Within PET-OMAD-S (machine-learned potential), CaFCl (space group F-43m) (remark: without LO-TO splitting) is found to have a highest-frequency Γ mode without LO–TO splitting of 260 cm-1. Ta4NbHfC4 (space group C2/m) was studied in DFT-PBE, where its density of states N(E) averaged over approximately EF ± 0.2 eV equals 0.310 states/eV per atom. ordered Cd0.5Zn0.5SnO3 (space group R3) was studied in DFT-PBEsol, where its directional harmonic mean hole mass ⟨1/mh*⟩⁻¹ equals 2.428 m0, its G_VRH equals 44.93 GPa, its VRH-averaged elastic modulus E equals 122.4 GPa, its elastic tensor component C11 equals 276.1 GPa and its elastic tensor component C12 equals 143.7 GPa. Within DFT-PBE, Mn2AsCl (space group P4mm) (under biaxial strain of +1.2% in the (001) plane) is found to have a maximum local spin moment of 4.103 Bohr magnetons. Experimentally, GeF4 (I-43m) at ambient pressure has a volume of 16.50 Å³/atom (diffraction). Within PBE+D3(BJ), GeF4 (space group I4/mmm) (external pressure of 2 GPa) is found to have a V/N of 11.7 Å^3/atom. A sheet of As (+1% biaxial strain in its plane) was studied in DFT-PBEsol, where its ionization potential (IP) equals 4.12 eV. GeSi5 (space group I-4m2) (external pressure of 4 GPa) was studied in Tersoff (force field), where its V/N equals 19.7 Å^3/atom. ScGaN2 (space group P4/mmm) was studied in WC (remark: doubtful), where its density of states N(E) averaged over approximately EF ± 0.2 eV equals 0.024 states/eV per atom. Within DFT (r2SCAN), Ca3GeS (space group Pnma) is found to have an enthalpy of formation of -1.34 eV atom⁻¹. ordered In0.5Al0.5N (space group Cm) (+1.2% [010] uniaxial strain) was studied in DFT (r2SCAN), where its V/N equals 12.9 Å^3/atom. FeMg3S8 (space group R-3) (-4.5% (11-20) biaxial strain, out-of-plane dimension fixed) was studied in DFT-PBEsol (remark: doubtful: the gap is so narrow that the bands may be inverted), where its directional harmonic mean hole mass ⟨1/mh*⟩⁻¹ equals 1.244 m0. Within AM05, HfTi2VO8 (space group P2) (remark: doubtful) is found to have a density of states N(E) averaged over approximately EF ± 0.4 eV of 0.271 states/eV per atom and a spin polarization P close to the Fermi level of 91.11 %. Within DFT-PBEsol, Cd3B2Ge3C2 (space group P-6m2) (external pressure of 3 GPa) is found to have a theoretical VBM–CBM gap of 0.00 eV. ordered Ge1.5Si1.5N4 (space group Cc) (under biaxial strain of -1% in the (100) plane) was studied in HSE06@PBE, where its theoretical VBM–CBM gap equals 4.63 eV. Within DFT-PBEsol, KYAg10 (space group P6/mmm) (-1.6% [1-100] uniaxial strain) is found to have an avg. transverse strain εT of 0.563 %. In the lab, ZnSe0.5Te0.5 (alloy, F-43m) shows a band gap of 2.3 eV. Within DFT (LDA), Zn2SeTe (space group P3m1) is found to have a theoretical direct band gap of 0.255 eV. A 2D sheet of Si3C5 (strained +1.6% along both in-plane axes) was studied in DFT (r2SCAN) (remark: doubtful), where its ionization potential (IP) equals 5.05 eV. Within DFT-PBEsol, ScInYGaN4 (space group P2/m) (-0.8% [100] uniaxial strain) is found to have an energy difference ΔE with respect to the unstrained lattice of 0.768 meV/atom and a σ (uniaxial, tension positive) of -2.333 GPa. AlBN2 (space group P3m1) (under biaxial strain of +3% in the (0001) plane) was studied in DFT (r2SCAN), where its unit-cell parameter a equals 2.926 angstrom, its unit-cell edge length c equals 18.53 angstrom, its mass per unit volume equals 3.180 g/cc, its mean nearest-neighbour distance equals 1.678 angstrom, its shortest center-to-vertex distance in the N coordination polyhedron equals 1.512 angstrom and its first-shell N bond distance (max.) equals 1.887 angstrom. Within DFT (r2SCAN), W2Al5N7 (space group P-6m2) is found to have a V/N of 9.3 Å^3/atom. Within DFT-PBE, NiPtAsI (space group P3m1) is found to have an enthalpy of formation of 0.01 eV atom⁻¹. Within DFT-PBEsol, Hf2N2S (space group P-3m1) is found to have a V/N of 13.9 Å^3/atom. Within PBE0@PBE, Ca2YTaF12 (space group C222) (on the lattice of Sr2YTaF12) is found to have a theoretical VBM–CBM gap of 8.01 eV. Within DFT (LDA), Ge2V2Te5 (space group P-3m1) ([1-100]–[11-20] shear strain: +4.5%) is found to have a net magnetic moment μ of 0.45 Bohr magnetons per atom.